1. h-lutetium manganite in P6₃cm: LAK calculated band gap 1.20 eV [lab value: band gap = 1.1 eV (single crystal, onset of optical conductivity)]
2. alpha-dysprosium sesquisulfide: r2SCAN+D3 formation energy -2.44 eV per atom
3. Ru2VSi in Fm-3m: SCAN (remark: in its own antiferromagnetic order) net magnetic moment 0.00 μB per atom
4. beta1-trinickel silicide: r2SCAN+D3 lattice constant a 3.447 Å [lab value: a = 3.506 Å]
5. tetragonal spinel lithium zinc niobate: BLYP volume 11.7 Å³ per atom [lab value: volume = 11.09 Å³/atom (diffraction)]
6. gamma-copper monobromide in F4̄3m: PBEsol, Reuss's bound at 300 K, on the crystal relaxed again in that bulk modulus 52 GPa [lab value: bulk modulus = 36.6 GPa (powder, high-pressure neutron diffraction)]
7. CsCl-type TiRu: r2SCAN+D4 lattice constant a 3.061 Å [lab value: a = 3.067 Å (B2)]
8. Cs2HfF6 in P-3m1: r2SCAN0 lattice constant a 6.369 Å, lattice constant c 4.968 Å [lab value: a = 6.39, c = 5 Å (hexagonal, powder, X-ray diffraction card)]
9. zero-dimensional perovskite tetracesium lead hexabromide: PBE+D3 volume 42.9 Å³ per atom [lab value: volume = 42.84 Å³/atom (diffraction)]
10. cubic boron monophosphide: rVV10 (remark: without LO-TO splitting) highest zone-center phonon frequency 792 cm⁻¹ [lab value: highest zone-centre phonon = 794 cm⁻¹ (zinc blende, 300 K, Raman scattering)]
11. Heusler Ru₂MnGa in Fm3̄m: vdW-DF3-opt2 lattice constant a 5.949 Å [lab value: a = 5.992 Å (L21, 298 K)]
12. demicheleite-(Cl) (BiSCl) in Pnma: r2SCAN-L lattice constant a 7.793 Å, lattice constant b 4.003 Å, lattice constant c 10.400 Å [lab value: a = 7.751, b = 3.995, c = 9.992 Å (diffraction, on the paper's own axes)]